At the PBE+D3(BJ) level, InAl₂As₂Sb (space group Imm2) shows a computed band gap of 0.52 eV.
In the lab, BaTiO3 (P4mm) shows a band gap of 3.3 eV (n-type). At the PBE0 level, tetragonal BaTiO3 (space group P4mm) shows a computed band gap of 3.94 eV.
According to B3LYP, LuScSi₂O₇ (space group C2) (-1.6% biaxial strain in the (010) plane) has a computed band gap of 7.00 eV.
According to GW (G0W0@PBE), BaCa₂Bi₂ (space group P3̄m1) has a computed band gap of 1.65 eV.
At the WC level, CoAgCu₂Al₆ (space group P3m1) shows a computed band gap of 0.00 eV.
When BiNbO4 (phase not stated) is measured, the band gap is 3.5 eV. At the HSE03 level, bismuth niobate (space group Cmmm) shows a computed band gap of 2.19 eV.
According to PBE+U, Cd2HgZn3S6 (space group P3m1) has a computed band gap of 0.96 eV.
According to DFT-LDA, Nb₃TiO₈ (space group Cmmm) (-4.5% uniaxial strain along [010], other dimensions held) has a computed band gap of 0.00 eV.
At the PBE0 level, SrSc₂ZrO₆ (space group P4/mmm) shows a computed band gap of 3.29 eV.
According to HSEsol, SnSi₃ (space group P4̄m2) has a computed band gap of 0.72 eV.
Experiment gives Al0.5In0.5N (alloy, wurtzite, P63mc) an optical gap of 2.56 eV (film, sputtered on sapphire, degenerate n-type 10^20-10^21 cm-3, Burstein-Moss shifted). At the DFT-LDA level, InAlN₂ (space group P3m1) (-1% biaxial strain in the (0001) plane) shows a computed band gap of 1.04 eV.
According to DFT-LDA, FeCoMnNi (space group Pmmm) has a computed band gap of 0.00 eV.
According to GGA-PBE, NiAl7 (space group C2/m) has a computed band gap of 0.00 eV.
In the lab, unstrained NaNbO3 (Pbcm) shows a band gap of 3.4 eV (photoconductivity). According to GGA-PBE, T1-phase NaNbO3 (space group Cmcm) (on the lattice of AgNbO3) has a computed band gap of 1.78 eV.
In experiments on CaTiO3 (Pnma), the band gap is 3.4 eV (n-type). According to DFT-LDA, tetragonal CaTiO3 (space group I4/mcm) (+2.25% uniaxial strain along [100]) has a computed band gap of 2.16 eV.
As measured, unstrained Al2O3 (α, R-3c) has a band gap of 8.8 eV (direct). At the HSE06@PBE level, sapphire (alumina) (-3.6% biaxial strain in the (0001) plane) shows a computed band gap of 8.35 eV.
According to r2SCAN0, GeSi₃O₈ (space group P2/m) (on the lattice of SnSi3O8) has a computed band gap of 5.71 eV.
According to DFT-LDA, Sn₂S₃Te (space group Ima2) has a computed band gap of 0.00 eV.
According to GGA-PBE, SbGa2As3 (space group Imm2) has a computed band gap of 0.00 eV.
In experiments on ScN (Fm-3m), the band gap is 0.9 eV. At the GGA-PBE level, layered hexagonal scandium nitride shows a computed band gap of 0.44 eV.
Experiment gives unstrained SiO2 (P42/mnm) an optical gap of 8.75 eV (single crystal, 290 K, optical absorption threshold). According to GW (G0W0@LDA), stishovite (silica) (-1.2% uniaxial strain along [110]) has a computed band gap of 8.13 eV.
At the PBE0@PBE level, Al₃PAs₂ (space group Cm) shows a computed band gap of 2.71 eV.
At the GGA-PBE level, LiCuCl₂ (space group R3̄m) shows a computed band gap of 1.77 eV.
In the lab, BaZrO3 (Pm-3m) shows a band gap of 5.3 eV (cubic perovskite). According to GW (G0W0@PBE), cubic barium zirconate has a computed band gap of 4.75 eV.
As measured, Mo0.25W0.75S2 (alloy, P63/mmc) has an optical gap of 1.9 eV (1 layer, reflectance contrast at room temperature). According to r2SCANh, W₃MoS₈ (space group P6̄m2) has a computed band gap of 1.46 eV.
At the HSE03 level, K2Na2H4SeS3 (space group Cm) (+6.75% shear strain between [100] and [010]) shows a computed band gap of 3.71 eV.
At the HSE06@PBE level, KLaZr₂O₆ (space group I4̄2m) (-1.2% biaxial strain in the (001) plane) shows a computed band gap of 5.77 eV.
According to HSE06@PBE, SnSiO4 (space group P21/c) (at 8 GPa) has a computed band gap of 4.35 eV.
According to B3LYP, Ge2N2O (space group Cmc21) has a computed band gap of 4.42 eV.
According to HSEsol, Sc₂HfGeO₇ (space group Cmc2₁) (on the lattice of Sc2TiGeO7) has a computed band gap of 4.70 eV.
According to AM05, IrCoNiSi₆ (space group I4mm) (-1.5% biaxial strain in the (001) plane) has a computed band gap of 0.00 eV.
As measured, TiB2 (P6/mmm) at ambient pressure has a band gap of 0 eV (a metal, no gap). At the GGA-PBEsol level, AlB2-type titanium diboride (at 12 GPa) shows a computed band gap of 0.00 eV.